With HSE03, we obtain for Te3O4 (Pmmm, No. 47) (remark: doubtful: the step to a band edge, which was taken from another method's bands, may not hold here) a calculated lowest direct band-gap energy E_dir of 0.658 eV.
With HSE06@PBE, we obtain for B6P (R-3m) (at 1.5 GPa) (remark: doubtful: the k-points may have missed a band edge, or a crossing of bands) a calculated lowest direct band-gap energy E_dir of 3.530 eV.
With PBE0, we obtain for ordered Sc0.25In0.75N (Pm-3m, No. 221) (uniaxial strain ε = +1.2% along [111]) (remark: doubtful: the step to a band edge, which was taken from another method's bands, may not hold here) a calculated lowest direct band-gap energy E_dir of 2.143 eV.
With DFT (LDA), we obtain for ordered W0.5Mo0.5S2 (P-6m2, No. 187) a calculated lowest direct band-gap energy E_dir of 1.509 eV. As measured, W0.5Mo0.5S2 (alloy, P63/mmc) has a smallest direct gap of 1.92 eV (80 K, reflectance).
With GW (G0W0@PBEsol), we obtain for TiSi2GeO8 (P-1, No. 2) (pressure: 8 GPa) a calculated lowest direct band-gap energy E_dir of 4.009 eV.
With DFT-r2SCAN, we obtain for thallium pyrovanadate (P-3m1, No. 164) (uniaxial strain ε = -1% along [1-100]) a calculated lowest direct band-gap energy E_dir of 2.849 eV.
Calculations on ordered Sn0.2Si0.8 (R3m, No. 160) with DFT-PBE (remark: doubtful: the gap is so narrow that the bands may be crossed or inverted) yield a calculated lowest direct band-gap energy E_dir of 0.272 eV.
With HSE06@PBE, we obtain for monoclinic InGaO3 (C2/m) (+3% biaxial strain in the (010) plane) a calculated lowest direct band-gap energy E_dir of 3.164 eV. As measured, unstrained InGaO3 (β-Ga2O3 type, C2/m) has a band gap of 3.3 eV (approximate).